{"formula": "CoGa8La2", "sg": "No. 123", "case": "+1% axial strain in the [100] direction", "xc": "PET-OMat-S (machine-learned potential)", "mean atomic volume [Å^3/atom]": 20.3}
{"formula": "MgMo3", "sg": "No. 223", "xc": "r2SCAN+rVV10", "N(E) within ~0.2 eV of EF [states/eV per atom]": 0.768}
{"formula": "SeSnSr3", "sg": "No. 221", "xc": "DFT (LDA)", "bulk modulus B [GPa]": 37}
{"formula": "ordered Ir2Te1.25S1.75", "sg": "No. 1", "case": "biaxial ε∥ = -1.2%, (001) plane", "xc": "DFT (r2SCAN)", "remark": "doubtful: the gap is so narrow that the bands may be crossed or inverted", "calculated direct gap Eg,dir [eV]": 0.088}
{"formula": "Br4CsLi2Tl", "sg": "No. 121", "xc": "DFT (r2SCAN)", "mean atomic volume [Å^3/atom]": 33.9}
{"formula": "GdH3", "sg": "No. 194", "case": "biaxial ε∥ = -2%, (0001) plane", "xc": "DFT-PBEsol", "mean atomic volume [Å^3/atom]": 9.3, "expt.": "unstrained GdH3 (P-3c1): volume = 10.13 Å³/atom (diffraction)"}
{"formula": "C18H16O4S2", "sg": "No. 14", "xc": "r2SCAN+D3(BJ)", "calculated direct gap Eg,dir [eV]": 2.829}
{"formula": "Au6BiSn", "sg": "No. 25", "xc": "DFT-PBEsol", "calculated Eg [eV]": 0.00}
{"formula": "ordered AlAs0.25Sb0.75", "sg": "No. 121", "xc": "vdW-DF-C09", "formation energy [eV/atom]": -0.23}
{"formula": "Al5S4Si", "sg": "No. 87", "case": "at p = 12 GPa", "xc": "DFT-PBEsol", "relative volume change [%]": -10.75}
{"formula": "WCu2Zn", "sg": "P4/mmm", "xc": "hybrid DFT (HSE06)", "second-order elastic constant C33 [GPa]": 195.9, "second-order elastic constant C44 [GPa]": 116.4, "Poisson's ratio (Hill)": 0.303, "aggregate compressional wave velocity VP [km/s]": 4.762, "polycrystalline shear wave velocity [km/s]": 2.530, "Debye temperature derived from elastic moduli [K]": 355.2}
{"formula": "Eu2N2O2Si", "sg": "No. 164", "xc": "hybrid DFT (HSE06)", "remark": "doubtful", "calculated Eg [eV]": 1.57}
{"formula": "AuNiS2", "sg": "No. 194", "xc": "DFT-PBEsol", "N(E) within ~0.2 eV of EF [states/eV per atom]": 0.582, "energy difference ΔE with respect to the C2/c phase [meV/atom]": -24.64}
{"formula": "MgAu2SiS2Se2", "sg": "C2", "xc": "DFT-PBEsol", "static dielectric constant ε0": 12.1}
{"formula": "MoS2Se2Te2W2", "sg": "No. 156", "case": "biaxial ε∥ = -3%, (0001) plane", "xc": "SevenNet-0+D3(BJ) (machine-learned potential)", "E_strained − E_unstrained [meV/atom]": 28.19, "average in-plane stress (tensile positive) [GPa]": -7.703}
{"formula": "BaGePt", "sg": "No. 198", "xc": "DFT-PBEsol", "formation energy [eV/atom]": -0.92}
{"formula": "Ag2Cl6KP", "sg": "No. 146", "case": "biaxial ε∥ = +2%, (0001) plane", "xc": "MACE-MPA-0 (machine-learned potential)", "mean atomic volume [Å^3/atom]": 31.9}
{"formula": "UPtIn", "sg": "P-62m", "xc": "hybrid DFT (HSE06)", "calculated Eg [eV]": 0.00}
{"formula": "Sc2MnCdC", "sg": "P4/mmm", "xc": "DFT (r2SCAN)", "remark": "not the ground state; doubtful", "second-order elastic constant C33 [GPa]": 360.4, "second-order elastic constant C44 [GPa]": 73.89, "Poisson's ratio (Hill)": 0.235, "aggregate compressional wave velocity VP [km/s]": 6.520, "polycrystalline shear wave velocity [km/s]": 3.837, "Debye temperature derived from elastic moduli [K]": 503.7}
{"formula": "YScSe", "sg": "P4/nmm", "xc": "DFT (LDA)", "mean atomic volume [Å^3/atom]": 20.3}
{"formula": "Co4Ga", "sg": "No. 87", "xc": "MACE-MPA-0 (machine-learned potential)", "lowest zone-center optical phonon frequency (negative if imaginary) [cm^-1]": 139.8}
{"formula": "Cl2FLa", "sg": "No. 160", "case": "+0.5% axial strain in the [1-100] direction", "xc": "HSE06+D3", "average transverse strain [%]": -0.221}
{"formula": "Pt3Se4Te2", "sg": "No. 8", "case": "at p = 3 GPa", "xc": "DFT (LDA)", "N(E) within ~0.2 eV of EF [states/eV per atom]": 0.338}
{"formula": "ordered MgSnP1.5As0.5", "sg": "No. 5", "xc": "DFT (r2SCAN)", "calculated direct gap Eg,dir [eV]": 1.552}